Computed values

| Crystal | Symmetry | System | Theory | Remark | Result | experimental value |
|---|---|---|---|---|---|---|
| anatase-type ZrO2 | I41/amd | +1.5% uniaxial strain along [001] | DFT-PBEsol | without LO-TO splitting | highest zone-center phonon 623 cm⁻¹ | unstrained ZrO2 (monoclinic, P21/c): highest zone-centre phonon = 757 cm⁻¹ (highest Raman-active mode, Raman spectroscopy) |
| MgZnSe2 | Cm | -1.6% biaxial strain in the (100) plane | PET-MAD-S 1.6 (machine-learned potential) | - | volume 24.1 Å³ per atom | - |
| β-copper gallium oxide | - | -1% (100) biaxial strain | DFT-PBEsol | without LO-TO splitting | highest zone-center phonon 684 cm⁻¹ | unstrained CuGaO2 (rhombohedral delafossite, R-3m): highest zone-centre phonon = 729 cm⁻¹ (Raman spectroscopy) |
| orthorhombic BiMnO2S | Fmm2 | - | rev-vdW-DF2 | - | volume 14.4 Å³ per atom | - |
| monoclinic GeIn2Na2S6 | Cc | uniaxial [001] strain of -1.6% | PET-MAD-S 1.6 (machine-learned potential) | - | energy relative to the unstrained cell 0.806 meV/atom; uniaxial stress, positive in tension -0.616 GPa | - |
| BeSe | P42/mnm | - | DFT-PBEsol | - | hole mass (harmonic mean over directions) 0.515 m_e | - |
| cubic Pt-Cd compound PtCd2 | Fm-3m | - | DFT-PBE | - | density of states within about 0.2 eV of the Fermi level 0.314 states/eV per atom; mean Fermi velocity 10.57 10⁵ m/s; shear modulus (Hill average) 15.13 GPa; Young's modulus (Hill average) 42.75 GPa; elastic constant C11 100.9 GPa; elastic constant C12 71.54 GPa | - |
| monoclinic ordered Hg0.25Cd0.75S | Cm | constrained to the HgZn3S4 lattice | HSE06@PBE | - | calculated band gap 1.68 eV | - |
| WMoO6 | P4/n | +1% biaxial strain in the (001) plane | DFT-PBE | - | strain normal to the (001) plane -0.347 % | - |
| monoclinic Ti-Ta-Co compound Ti2TaCo3 | Cm | - | EAM (force field) | - | lowest optical phonon at the zone centre (negative if imaginary) 84.63 cm⁻¹ | - |
| Fe7Co4Ni3 | Pm | - | TPSS | doubtful: it includes the strain energy of another functional's geometry | formation energy 0.01 eV per atom | - |
| tetragonal magnesium oxide | P42/mnm | - | rigid-ion Morse (force field) | - | elastic constant C11 100.2 GPa; elastic constant C12 100.7 GPa; elastic constant C13 109.4 GPa; elastic constant C33 191.0 GPa; elastic constant C44 30.74 GPa | - |
| orthorhombic iron digermanide | Fmmm | +2% biaxial strain parallel to (001), zero out-of-plane strain | DFT-PBEsol | - | mean distance to the nearest neighbour 2.516 Å; shortest distance from Ge to its first shell of neighbours 2.553 Å; longest distance from Ge to its first shell of neighbours 3.176 Å | - |
| tetragonal iron cobalt oxide FeCoO2 | P4/mmm | +1.5% (001) biaxial strain | PET-OMat-S (machine-learned potential) | not the ground state | volume 10.4 Å³ per atom | - |
| Mo2Pt3 | P-3m1 | - | SCAN | - | density of states within about 0.2 eV of the Fermi level 1.108 states/eV per atom | - |
| orthorhombic sodium chromium cobalt oxide Na3Cr2Co2O8 | Pmmn | - | PBE+U | - | formation energy -1.87 eV per atom | - |
| monoclinic magnesium cadmium mercury telluride MgCd2HgTe4 | Pm | - | SevenNet-0+D3(BJ) (machine-learned potential) | - | bulk modulus 38 GPa | - |
| rhombohedral aluminum carbide | - | +3% (11-20) biaxial strain | DFT-PBEsol | without LO-TO splitting | highest zone-center phonon 784 cm⁻¹ | unstrained Al4C3 (R-3m): highest zone-centre phonon = 864.4 cm⁻¹ (powder, Raman) |
| TiNbCSi | R3m | - | vdW-DF2 | - | density of states within about 0.2 eV of the Fermi level 0.602 states/eV per atom; mean Fermi velocity 4.151 10⁵ m/s | - |
| trigonal tellurium | - | external pressure of 1.5 GPa | PBE+D3(BJ) | without LO-TO splitting | highest zone-center phonon 128 cm⁻¹ | Te (hexagonal (trigonal) tellurium, P3121) at ambient pressure: highest zone-centre phonon = 141.1 cm⁻¹ (Raman) |
| wurtzite germanium carbide | P63mc | wurtzite input cell | GW (G0W0 from PBE) | - | calculated band gap 3.13 eV | - |
| In2Sb2Se3Te3 | Imm2 | -3% uniaxial strain along [001] | PET-MAD-S 1.6 (machine-learned potential) | - | volume 28.2 Å³ per atom | - |
| gold(I) bromide | - | two-dimensional crystal, ΔL/L_0 = +6% along the in-plane direction orthogonal to a shortest lattice vector, other dimensions clamped | WC | - | ionization energy 5.25 eV | - |
| CdZn3S4 | P3m1 | - | DFT-PBE | - | volume 22.0 Å³ per atom | - |